We ran OFR2 on YFeC2 (P4/nmm) (remark: doubtful: it includes the strain energy of another functional's geometry) and found that its formation enthalpy is -0.3 eV per atom. We ran PET-OMat-S (machine-learned potential) on TiTaCo2Al4 (Pmm2, orthorhombic) and found that its formation enthalpy is -0.3 eV per atom. We ran WC on LaCuAl4Ge2 (R-3m) (remark: doubtful: it includes the strain energy of another functional's geometry) and found that its formation enthalpy is -0.4 eV per atom. We ran LAK on cotunnite-type SnCl2 (Pnma, orthorhombic) (initial structure: P21/c) (remark: doubtful: it includes the strain energy of another functional's geometry) and found that its formation enthalpy is -1.2 eV per atom. In the lab, it shows a formation enthalpy of -325.1 kJ/mol (298 K, tabulated standard enthalpy of formation). We ran r2SCAN on TiRu5Al4 (P4/mmm, tetragonal) and found that its formation enthalpy is -0.8 eV per atom. When C8H6F4 (P-1) is calculated with HSE06+D3(BJ) (remark: doubtful: it includes the strain energy of another functional's geometry), the formation enthalpy is -0.5 eV per atom. We ran HSE06 on GeAs4S7 (P-3m1, trigonal) (remark: doubtful: it includes the strain energy of another functional's geometry) and found that its formation enthalpy is 0.0 eV per atom. We ran HSE06 on Ac2HfN2Se2 (I4/mmm) and found that its formation enthalpy is -2.0 eV per atom. We ran PBEsol on CsCl-type ScP and found that its formation enthalpy is -1.0 eV per atom. When ScP (Fm-3m) is measured, the formation enthalpy is -343 kJ/mol, or -1.78 eV/atom (298 K, Knudsen effusion at 1767-2209 K). When AuSn5Sb4 (I4/mmm, tetragonal) is calculated with LDA (remark: doubtful: it includes the strain energy of another functional's geometry), the formation enthalpy is 0.0 eV per atom. We ran r2SCAN+D3(BJ) on CaS2 (P-3m1) and found that its formation enthalpy is -0.8 eV per atom. We ran HSE06 on Mo3Rh4Ni (Cmm2, orthorhombic) (remark: doubtful: it includes the strain energy of another functional's geometry) and found that its formation enthalpy is 0.0 eV per atom. We ran HSE06 on CaTiGe2O7 (C2, monoclinic) and found that its formation enthalpy is -2.5 eV per atom. We ran r2SCAN on BaNiO3-type BaTiSe3 and found that its formation enthalpy is -1.8 eV per atom. We ran MACE-MPA-0 (machine-learned potential) on Fe4IrCoGe2 (P-4m2, tetragonal) and found that its formation enthalpy is -0.1 eV per atom. We ran PET-MAD-S 1.6 (machine-learned potential) on Zr12In2BiAs (Fm-3, cubic) and found that its formation enthalpy is -0.4 eV per atom.